First-principles data

Within r²SCAN, delafossite copper(I) aluminate (space group R-3m, #166) is found to have an atomic volume of 9.9 Å³ per atom. Experimentally, it has a volume of 10.04 Å³/atom (diffraction).

Sr3Ni6P2Sb4 (space group Immm, #71) was studied in GGA-PBE, where its formation energy from the elements equals -0.62 eV/atom.

Within r²SCAN, rock-salt lithium chloride (space group Fm-3m, #225) (+1.5% isotropic strain within the (110) plane) is found to have an εs of 13.9. Measurements on unstrained LiCl (Fm-3m) find a static permittivity of 11.95.

A sheet of PbZnTe2 (lead zinc telluride) (-0.5% in-plane biaxial strain) was studied in AM05 (remark: without LO-TO splitting), where its highest-frequency Γ mode without LO–TO splitting equals 208 cm^-1.

Within r²SCAN, TiNb3CN3 (space group P4/mmm) (-2% biaxial strain in the (001) plane) (remark: doubtful) is found to have a strain energy of 19.70 meV per atom.

In2Ga3P3As2 (space group Cm, #8) was studied in PET-OMAD-S+D3(BJ) (machine-learned potential), where its atomic volume equals 22.5 Å³ per atom.

Within GGA-PBEsol, intermetallic TaWCo6 (space group P4/mmm, #123) (-3.6% uniaxial deformation along [110], cell otherwise fixed) (remark: doubtful) is found to have a magnetic moment per atom of 0.00 μ_B/atom.

Nb2Ti3W3N8 (niobium titanium tungsten nitride) (space group P3m1, #156) (+1% isotropic strain within the (0001) plane) was studied in PET-OMAD-S (machine-learned potential), where its atomic volume equals 10.1 Å³ per atom.

RuTaO4 (ruthenium tantalum oxide) (space group Cmmm, #65) was studied in GGA-PBE, where its atomic volume equals 11.4 Å³ per atom.

Within LDA, CuZn3O4 (copper zinc oxide) (space group C2/m, #12) (-0.5% isotropic strain within the (001) plane) is found to have a magnetic moment per atom of 0.11 μ_B/atom.

Within MACE-MPA-0 (machine-learned potential), InGaAl2O6 (indium gallium aluminum oxide) (space group Cm, #8) is found to have a frequency of the lowest Γ-point optical mode (negative values denote imaginary frequencies) of 96.54 cm^-1.

Within PET-OMat-S (machine-learned potential), Ag2InSb (silver indium antimonide) (space group P4/mmm, #123) is found to have a frequency of the lowest Γ-point optical mode (negative values denote imaginary frequencies) of 31.72 cm^-1.

SnSi7 (space group P-43m) (+1% biaxial strain in the (001) plane) was studied in revPBE, where its frequency of the lowest Γ-point optical mode (negative values denote imaginary frequencies) equals 101.8 cm^-1.

Within optB88-vdW, WNbSe2Te2 (space group P3m1, #156) is found to have a N(E) within ~0.2 eV of EF of 0.564 states/eV per atom.

intermetallic NbW7 (space group Cmmm, #65) was studied in r²SCAN, where its atomic volume equals 16.1 Å³ per atom.

ScPb2TaO6 (space group Pmm2) was studied in GGA-PBEsol (remark: doubtful: it includes the strain energy of another functional's geometry), where its formation energy from the elements equals -2.38 eV/atom.

tetragonal lead titanium oxide (space group P4mm, #99) ([100] axis strained uniaxially by -3%) was studied in WC, where its theoretical minimum direct energy gap equals 2.536 eV.

Within GGA-PBEsol, Nb5Te4 (space group I4/m) is found to have a theoretical electronic band gap of 0.00 eV.

Ti5B2Si (space group I4/mcm, #140) was studied in GGA-PBEsol, where its atomic volume equals 13.1 Å³ per atom.

BFO (space group R3c, #161) (-1.5% isotropic strain within the (0001) plane) was studied in PET-OMat-S (machine-learned potential) (remark: not the ground state), where its atomic volume equals 12.7 Å³ per atom. As measured, unstrained BiFeO3 (R3c) has a volume of 12.47 Å³/atom (295 K, diffraction).

MgGa2GeN4 (space group Pmm2, #25) was studied in GGA-PBEsol, where its first-shell N bond distance (max.) equals 2.094 Å.

Within GGA-PBEsol, Ni3PtSeTe3 (space group P3m1, #156) is found to have an atomic volume of 17.9 Å³ per atom.

H2NiO2 (space group P3m1, #156) was studied in HSE (remark: not the ground state), where its magnetic moment per atom equals 0.40 μ_B/atom.

Within GW (G₀W₀@PBEsol), Sr2TlAsI2 (space group P-6m2) (+1.5% biaxial strain in the (0001) plane) is found to have a theoretical electronic band gap of 1.01 eV.

Within optB88-vdW, ordered W0.5Mo0.5Se3 (space group P4/mmm, #123) is found to have an atomic volume of 30.5 Å³ per atom.

Within LDA, PbAl2SnO6 (lead aluminum tin oxide) (space group P4/mmm, #123) is found to have a formation energy from the elements of -2.27 eV/atom.

Within LDA, TiTaGe2Si2 (space group F222) (-0.8% biaxial strain in the (001) plane) is found to have an atomic volume of 14.4 Å³ per atom.

Within GGA-PBEsol, ordered Cd0.5Zn0.5Se (space group P3m1, #156) (at 4 GPa) is found to have a ΔV/V of -6.011 %.

Tl (space group P63/mmc) was studied in LDA (remark: without LO-TO splitting), where its highest-frequency Γ mode without LO–TO splitting equals 94 cm^-1.

Pb4SnTe5 (lead tin telluride) (space group I4/mmm, #139) was studied in GFN1-xTB (tight binding), where its C44 equals 15.05 GPa, its Poisson's ratio νH in the Hill approximation equals 0.279, its isotropic aggregate VP equals 4.265 km/s, its S-wave velocity of the polycrystalline material equals 2.360 km/s and its ΘD (elastic) equals 254.3 K.

Li3Ni3TeO8 (space group R-3m, #166) (-1.6% isotropic strain within the (0001) plane) was studied in GGA-PBEsol, where its lattice parameter a equals 5.818 Å, its lattice parameter c equals 14.67 Å, its D_calc equals 5.240 g/cc, its ⟨dNN⟩ equals 1.979 Å, its distance from nickel to the closest atom in its first coordination shell equals 1.957 Å and its first-shell Ni bond distance (max.) equals 2.056 Å.

A sheet of ordered In0.5Ga0.5Se was studied in GGA-PBEsol (remark: doubtful), where its EA equals 4.20 eV.